Calculated properties

In2TeS (space group Pmn21) was studied in r2SCAN+D4, where its average electronic part of the relative permittivity equals 9.776 and its directionally averaged long-wavelength refractive index equals 3.127.
AuSbS2 (space group P-1, triclinic) was studied in DFT (r2SCAN), where its harmonic average of the effective mass of holes over crystal directions equals 0.501 m0, its VRH shear modulus G equals 9.09 GPa, its isotropic Young's modulus in the Voigt–Reuss–Hill (VRH) scheme equals 23.62 GPa, its Hill-averaged Poisson ratio equals 0.300, its polycrystalline P-wave velocity equals 2.350 km s⁻¹ and its S-wave velocity of the polycrystalline material equals 1.257 km s⁻¹.
K4H2ClBr (space group P2/m, monoclinic) (biaxial ε∥ = +3%, (001) plane) was studied in r2SCAN+D4, where its atomic volume equals 29.1 Å3/atom.
Within rSCAN, Cd2PbHgSTe3 (space group Pm, monoclinic) is found to have a formation enthalpy of -0.42 eV/atom.
InAlZn2 (space group P4/mmm) was studied in DFT (r2SCAN) (remark: without LO-TO splitting), where its top zone-centre optical mode equals 235 cm-1.
Within rVV10, TaGaSeCl4 (space group C2, monoclinic) (-2% [100] uniaxial strain) is found to have an atomic volume of 26.7 Å3/atom.
ZnSiO3 (space group R3c, rhombohedral) was studied in mBEEF, where its electron effective mass equals 0.33 m0.
Mn2GaC MAX phase was studied in hybrid DFT (HSE06), where its C13 equals 25.66 GPa, its C33 equals 197.4 GPa, its C44 equals 90.37 GPa, its maximum site-projected spin moment equals 3.171 Bohr magnetons, its Hill-averaged Poisson ratio equals 0.110 and its polycrystalline P-wave velocity equals 5.597 km s⁻¹. Experimentally, Mn2GaC (P63/mmc) has an ordered moment of 1.51 μB (film, 150 nm, for Mn, 300 K, neutron diffraction).
Within hybrid DFT (HSE06), Cu3Ni2 intermetallic (space group C2/m, monoclinic) is found to have a computed Eg of 0.00 eV.
alpha-Sn (+0.8% [001] uniaxial strain) was studied in hybrid DFT (HSE06), where its D(E) averaged from about 0.2 eV below to about 0.2 eV above EF equals 0.009 states/eV per atom.
mercury gallium selenide (HgGa2Se2) (space group R-3m, rhombohedral) was studied in PET-OMAD-S (machine-learned potential) (remark: doubtful: it relaxed to a cell whose proportions differ from the given one's by over 8%), where its K0 equals 20 GPa.
Within hybrid DFT (HSE06), Nb2MoRu intermetallic (space group Fm-3m, cubic) (remark: doubtful: it includes the strain energy of another functional's geometry) is found to have a formation enthalpy of -0.38 eV/atom.
NbFe5 intermetallic (space group F-43m, cubic) (6 GPa) was studied in DFT (r2SCAN), where its computed Eg equals 0.00 eV.
As2Se3 (space group Pnma, orthorhombic) (at the lattice parameters of As2S3) was studied in MN15, where its computed min. direct gap equals 2.350 eV. As measured, unstrained As2Se3 (phase not stated) has a smallest direct gap of 2.0 eV (single crystal, 300 K, optical absorption).
Within hybrid DFT (HSE06), NbWSe2Te2 (space group P3m1) (remark: doubtful: it includes the strain energy of another functional's geometry) is found to have a formation enthalpy of -0.53 eV/atom.
yttrium zirconium nitride (Y2ZrN3) (space group I4/mmm, tetragonal) was studied in BEEF-vdW, where its D(E) averaged from about 0.2 eV below to about 0.2 eV above EF equals 0.195 states/eV per atom.
strontium magnesium lead sulfide (Sr2MgPbS4) (space group P2/m, monoclinic) was studied in PET-OMAD-S (machine-learned potential), where its atomic volume equals 24.2 Å3/atom.
iron boride (FeB2) (space group P63/mmc, hexagonal) was studied in DFT (PBEsol), where its atomic volume equals 7.4 Å3/atom. In experiments on FeB2 (P6/mmm), the volume is 8.12 Å³/atom (diffraction).
Within DFT (PBEsol), TaCo2Al (space group Fm-3m) (-2.25% uniaxial strain along [110], other dimensions held) (remark: without LO-TO splitting) is found to have a top zone-centre optical mode of 349 cm-1.
Within r2SCAN+D3(BJ)-ATM, Zn3SSeTe (space group Cm, monoclinic) (strained +3.38% in shear between [001] and [010]) (remark: without LO-TO splitting) is found to have a top zone-centre optical mode of 306 cm-1.
BaSrZn2SiGa (space group P3m1, trigonal) (at the lattice parameters of BaSrZn2SiSn) was studied in DFT (PBEsol) (remark: doubtful), where its orientationally averaged unscreened plasma frequency equals 3.233 eV, its ab-plane unscreened plasma frequency equals 3.689 eV, its c-axis Drude plasma frequency equals 2.036 eV and its ρ × λ parallel to the c axis equals 35.93 10⁻¹⁶ Ω m².
Ga3In2Bi5 (space group I-4m2) was studied in DFT (PBEsol), where its formation enthalpy equals 0.07 eV/atom.
Within r2SCAN+SOC, titanium tungsten nitride (TiWN2) (space group P-6m2, hexagonal) is found to have an atomic volume of 11.4 Å3/atom.
LuSb2O4Cl (space group P4/mmm, tetragonal) (biaxial ε∥ = +0.8%, (100) plane) was studied in hybrid DFT (HSE06), where its computed Eg equals 1.80 eV.
zirconium titanium nitride (ZrTi2N3) (space group P4/mmm, tetragonal) was studied in vdW-DF3-opt1, where its formation enthalpy equals -1.97 eV/atom.
Within DFT (r2SCAN), molybdenum nickel silicide (MoNiSi2) (space group P4/nmm, tetragonal) is found to have a formation enthalpy of -0.48 eV/atom.
Within DFT (PBEsol), magnesium mercury zinc oxide (Mg2HgZn2O5) (space group R3m, rhombohedral) (12 GPa) (remark: without LO-TO splitting) is found to have a top zone-centre optical mode of 660 cm-1.
Within DFT-LDA, NaLi2MoF6 (space group R-3) (+3% uniaxial strain along [0001]) is found to have a maximum site-projected spin moment of 2.506 Bohr magnetons.
Sc2Mn3Ir intermetallic (space group R-3m, rhombohedral) was studied in SevenNet-l3i5 (machine-learned potential), where its formation enthalpy equals -0.41 eV/atom.
Au2InAlS2Se2 (space group C2) (-2% biaxial strain in the (010) plane) was studied in hybrid DFT (HSE06), where its computed Eg equals 2.58 eV.
Within hybrid DFT (HSE06), D022 VPt3 (space group I4/mmm) (+0.75% uniaxial strain along [110]) is found to have a D(E) averaged from about 0.2 eV below to about 0.2 eV above EF of 0.596 states/eV per atom, a near-EF spin polarization of 55.69 %, a maximum site-projected spin moment of 1.912 Bohr magnetons, an E(ε) − E(0) of 0.822 meV/atom and a uniaxial stress σ (positive in tension) of 2.260 GPa. As measured, unstrained VPt3 (phase not stated) has an ordered moment of 1 μB (for V, 1.7 K, atomically ordered).
rubidium indium bismuth iodide (Rb2InBiI6) (space group R-3, rhombohedral) (at the lattice parameters of Cs2InBiI6) was studied in DFT (PBEsol), where its computed Eg equals 0.83 eV.